First-principles data

Task: estimate the HSE06 result for cubic Pd2ZrMg in Fm-3m.
Answer: calculated E_gap 0.00 eV

Task: estimate the HSE06 result for MnTiF6 in Fm-3m (+1% uniaxial strain along [111]).
Answer: calculated E_gap 3.99 eV

Q: What does HSE06 give for HfPtPdCu in I-4m2?
A: The calculated E_gap is 0.00 eV.

Task: estimate the HISS result for rhombohedral In3GaAsBi3 in R3m (cell parameters taken from In3GaAsSb3).
Answer: calculated E_gap 0.00 eV

Q: What does HSEsol give for cubic MoWV2 in Fm-3m?
A: The calculated E_gap is 0.00 eV.

Q: What does HISS give for monoclinic Hg3Cd2SSeTe3 in Cm?
A: The calculated E_gap is 0.59 eV.

Q: What does HISS+SOC give for cubic BiNiLa in F-43m ([001], [110] shear strain component = +2.4%)?
A: The calculated E_gap is 0.33 eV.

Task: estimate the HSE06 result for rhombohedral AlInSc2N4 in R-3m (+1% uniaxial strain parallel to [0001]).
Answer: calculated E_gap 2.61 eV

Q: What does PBEsol give for CuAl2-type In2Ag (-2% isotropic strain within the (001) plane)?
A: The calculated E_gap is 0.00 eV.
When unstrained In2Ag (C16, I4/mcm) is measured, the band gap is 0 eV (a metal, no gap).

Q: What does WC give for rhombohedral Hg3MgSeTe3 in R3m (cell parameters taken from MgCd3SeTe3)?
A: The calculated E_gap is 0.00 eV.

Task: estimate the MN12-L result for CdAlAsSe in R3m (-1% biaxial strain in the (0001) plane).
Answer: calculated E_gap 1.63 eV

Q: What does r²SCAN+rVV10+SOC give for tetragonal OsO4 in I-42m?
A: The calculated E_gap is 3.49 eV.

Task: estimate the LAK result for rhombohedral ScLaO3 in R-3 (cell parameters taken from LaLuO3).
Answer: calculated E_gap 4.47 eV
As measured, unstrained ScLaO3 (Pnma) has a band gap of 6.0 eV (onset of optical conductivity).

Q: What does PBEsol give for orthorhombic TiHf2SiO8 in Cmm2?
A: The calculated E_gap is 2.16 eV.

Task: estimate the r2SCAN result for trigonal Nb2Ta2S7Se in P3m1.
Answer: calculated E_gap 0.00 eV

Q: What does HSE06 give for cubic GaZr3 in Pm-3n (cell parameters taken from Ti3Ga)?
A: The calculated E_gap is 0.00 eV.

Q: What does HSE06 give for rhombohedral Cd4SSeTe2 in R3m (+1% isotropic strain within the (0001) plane)?
A: The calculated E_gap is 0.95 eV.

Task: estimate the PBEsol result for cubic Mo2TaTi in Fm-3m.
Answer: calculated E_gap 0.00 eV

Task: estimate the DD-PBE0+SOC result for Be5Se2Te3 in I-4m2.
Answer: calculated E_gap 2.53 eV

Q: What does PBEsol+D3(BJ) give for tetragonal GaCu2BO4 in I-4?
A: The calculated E_gap is 0.00 eV.

Q: What does HSE06 give for orthorhombic KTe in Pbam (-0.8% isotropic strain within the (001) plane)?
A: The calculated E_gap is 1.52 eV.

Task: estimate the MS-B86bl result for tetragonal CdO in I4/m (ε = +3.6% along [100], all other strain components zero).
Answer: calculated E_gap 0.48 eV
In experiments on unstrained CdO (Fm-3m), the optical gap is 2.1 eV (mostly optical gaps, may exceed electronic gap).

Q: What does r²SCAN+SOC give for tetragonal Ga2Ca3O6 in I4/mmm (pressure: 6 GPa)?
A: The calculated E_gap is 2.46 eV.

Task: estimate the revTPSS result for cubic BiAuCa2 in Fm-3m.
Answer: calculated E_gap 0.00 eV

Task: estimate the mBEEF result for monoclinic InScS3 in P2_1/m (+0.75% uniaxial strain parallel to [010]).
Answer: calculated E_gap 2.28 eV

Task: estimate the LAK result for tetragonal NbTiHf2Ge2 in P-4m2.
Answer: calculated E_gap 0.00 eV

Task: estimate the PBEsol result for orthorhombic Zn2Mg3O5 in Immm (pressure: 2 GPa).
Answer: calculated E_gap 2.66 eV

Task: estimate the PBEsol result for tetragonal Sn2Pd2Sr in I4/mmm.
Answer: calculated E_gap 0.00 eV

Q: What does HSE06 give for LaAg2Al2 in I4/mmm (+1.5% biaxial strain in the (110) plane)?
A: The calculated E_gap is 0.00 eV.

Q: What does HSE06 give for orthorhombic In2Pt4CdMgBa2 in C222?
A: The calculated E_gap is 0.00 eV.

Task: estimate the DD-PBE0 result for triclinic GaAgMgSe2S in P1.
Answer: calculated E_gap 1.71 eV

Task: estimate the HISS+SOC result for trigonal Al3GaAs2Sb2 in P3m1 ([0001], [11-20] shear strain component = +3.38%).
Answer: calculated E_gap 0.51 eV